First-principles data

r2SCAN meta-GGA gives Pb$_4$HgS$_5$ (space group #166) (remark: doubtful) a conduction-band effective mass of 0.25 m0. rVV10 gives C$_7$H$_5$BrTe$_2$ (space group #4) a calculated E$_g$ of 0.34 eV. HSE06 hybrid DFT predicts that Ti$_8$AsP$_3$Sb$_4$ (space group #139) has a calculated E$_g$ of 0.00 eV. DFT-LDA gives CsOsBr6 (space group R-3m) a largest local magnetic moment (spin contribution) of 1.530 μ_B. LAK predicts that CsVAs2O7 (space group C2) (+3% biaxial strain in the (010) plane) has a largest local magnetic moment (spin contribution) of 1.862 μ_B. HSE06 hybrid DFT predicts that Si3GeSn2 (space group P3m1) (-3% biaxial strain in the (0001) plane, other dimensions held) has a calculated E$_g$ of 0.00 eV. PET-OMat-S (machine-learned potential) predicts that Gd$_2$Cu$_2$S$_5$ (space group #84) has a Voigt–Reuss–Hill shear modulus of 12.53 GPa, a polycrystalline Young's modulus (Hill) of 35.43 GPa, a C11 of 96.52 GPa, a C12 of 57.53 GPa, a C13 of 40.40 GPa and a C33 of 152.4 GPa. r2SCAN meta-GGA gives ordered PbS$_{0.625}$Se$_{0.375}$ (space group #12) (C2/m order with 46% unlike pairs) (remark: doubtful) a conduction-band effective mass of 0.16 m0. PET-OMat-S (machine-learned potential) gives Y$_3$Cd$_4$Al$_2$ (space group #12) a K$_0$ of 63 GPa. DFT (PBEsol) predicts that ordered Ge$_{0.125}$Si$_{0.875}$ (space group #121) (remark: without LO-TO splitting) has an ω$_{max}$(Γ) of 501 cm-1. HSE06 hybrid DFT gives KLaFeCl$_6$ (space group #149) (on the lattice of KYFeCl6) a magnetization M of 0.44 μB/atom. r2SCAN meta-GGA predicts that Ba$_2$Pd$_6$SiAs (space group #166) has a K$_0$ of 94 GPa. r2SCAN meta-GGA predicts that Mg2Ge3ZnS6 (space group P2/m) (at 6 GPa) has a calculated E$_g$ of 0.00 eV. DFT (PBEsol) gives Sc3PtAu2 (space group P4/mmm) a K$_0$ of 127 GPa. HSE06 hybrid DFT gives SZO (SrZrO$_3$) (space group #62) (+2% biaxial strain in the (100) plane) a calculated E$_g$ of 5.12 eV. rev-vdW-DF2 predicts that orthorhombic copper germanate (+4.5% shear strain between [001] and [100]) has a calculated E$_g$ of 0.00 eV. Measurements on unstrained CuGeO3 (orthorhombic chain germanate, Pmma) find a band gap of 3.5 eV (optical absorption). DFT (PBEsol) predicts that PtI$_2$Br (space group #15) (-1% biaxial strain in the (001) plane) (remark: doubtful: it relaxed to a cell whose proportions differ from the given one's by over 8%) has a strain energy of 0.683 meV/atom and an average in-plane stress (σ$_{xx}$ + σ$_{yy}$)/2 (tensile > 0) of -0.314 GPa. HISS gives BaHgZn$_2$ (space group #160) (on the lattice of BaMgZn2) an average DOS within approximately ±0.2 eV of the Fermi level of 0.595 states/eV per atom and an average v$_F$ of 5.209 10⁵ m/s. HSEsol predicts that Y$_2$Hf$_3$N$_4$ (space group #164) (on the lattice of Sc2Hf3N4) has a calculated E$_g$ of 0.00 eV. DFT (PBEsol) predicts that ZrTiZnGa (space group #119) (-2.4% biaxial strain in the (001) plane) has an average DOS within approximately ±0.2 eV of the Fermi level of 0.761 states/eV per atom, an average v$_F$ of 3.701 10⁵ m/s, a strain energy of 8.494 meV/atom and an average in-plane stress (σ$_{xx}$ + σ$_{yy}$)/2 (tensile > 0) of -3.393 GPa. DD-RSH-CAM gives hydrogen chloride (HCl) (space group #62) (at 1.5 GPa) a calculated E$_g$ of 9.40 eV. HSE06 hybrid DFT gives Mg$_2$BeZn$_2$Te$_5$ (space group #119) (-2.4% uniaxial strain along [110], other dimensions held) a calculated E$_g$ of 2.79 eV. vdW-DF-C09 predicts that BaFeGeO6 (space group P312) (on the lattice of BaRuGeO6) has an average DOS within approximately ±0.2 eV of the Fermi level of 0.571 states/eV per atom, a spin polarization near E$_F$ of 63.27 % and a largest local magnetic moment (spin contribution) of 1.878 μ_B. DFT (PBEsol) predicts that FeNi$_2$Co$_2$Pt$_4$ (space group #8) has an average DOS within approximately ±0.2 eV of the Fermi level of 1.010 states/eV per atom, a spin polarization near E$_F$ of -52.19 % and a largest local magnetic moment (spin contribution) of 2.897 μ_B. HSE06+D3(BJ) gives NbMo$_2$S$_3$Se$_3$ (space group #8) a formation energy per atom of -0.98 eV per atom. DFT (PBEsol) gives CrFe2AuN (space group P4/mmm) an average DOS within approximately ±0.2 eV of the Fermi level of 0.996 states/eV per atom, a spin polarization near E$_F$ of -35.57 %, a largest local magnetic moment (spin contribution) of 2.237 μ_B and an element-resolved orbital moment for the most magnetic element of 0.055 μ_B. DFT (PBEsol) gives Cs$_3$NbO$_4$ (space group #44) (+1.5% biaxial strain in the (001) plane) a mean atomic volume of 26.0 A^3/atom. r²SCANh gives Ca$_4$BiTe$_2$Br (space group #3) a calculated E$_g$ of 1.80 eV. r2SCAN meta-GGA predicts that NiGa$_4$ (space group #152) has a formation energy per atom of -0.13 eV per atom. PET-OMat-S (machine-learned potential) predicts that CoPdNi$_4$ (space group #12) has a K$_0$ of 189 GPa. PET-MAD-S 1.6 (machine-learned potential) gives zinc tantalate (ZnTa$_2$O$_6$) (space group #5) (+1.2% biaxial strain in the (001) plane) a mean atomic volume of 12.5 A^3/atom. Measurements on unstrained ZnTa2O6 (Pbcn) find a volume of 11.32 Å³/atom (diffraction). r2SCAN meta-GGA predicts that Mn$_6$ZnSnN$_2$ (space group #123) (+2% uniaxial strain along [100]) has a c-axis lattice parameter of 8.039 Å, a density ρ of 6.809 g/cm^3, a mean nearest-neighbour distance of 2.172 Å, a min. N–1NN distance of 1.980 Å, a largest N–ligand distance in the first coordination shell of 2.054 Å and a mean ε$_{trans}$ of -0.470 %.